compound	symmetry	experimental value	functional	remark	result
RbAuCl4	C2/c, monoclinic	optical gap 2.37 eV (layered ABX4 type, monoclinic, powder absorption spectroscopy)	revPBE+D3	-	calculated band gap 1.88 eV
rock-salt LiBr	Fm-3m	bulk modulus 23.8 GPa	SCAN	-	bulk modulus 29 GPa
chalcostibite CuSbS2	Pnma, orthorhombic	volume 20.69 Å³/atom (diffraction)	B3LYP	-	volume 23.3 Å³ per atom
rhombohedral Sb2Te3	R-3m	highest zone-centre phonon 165 cm⁻¹ (rhombohedral, Raman spectroscopy)	rev-vdW-DF2	without LO-TO splitting	top optical phonon 162 cm⁻¹